First-principles data

Experiment gives GaTiNi2 (Fm-3m) a = 5.88 Å (diffraction).
Task: estimate the optB86b-vdW result for L21 GaTiNi2.
Answer: a 5.850 angstrom

When Ir2Ho (Fd-3m) is measured, a = 7.49 Å (C15 Cu2Mg type).
Q: What does optB88-vdW give for Ir2Ho (Fd-3m)?
A: The a is 7.556 angstrom.

When SnHfNi2 (Fm-3m) is measured, a = 6.24 Å (diffraction).
Q: What does revPBE give for Heusler SnHfNi2?
A: The a is 6.324 angstrom.

When In3Ce (Pm-3m) is measured, a = 4.689 Å (powder, graphical extrapolation to 293 K, X-ray diffraction).
Q: What does BEEF-vdW give for In3Ce (Pm-3m)?
A: The a is 4.770 angstrom.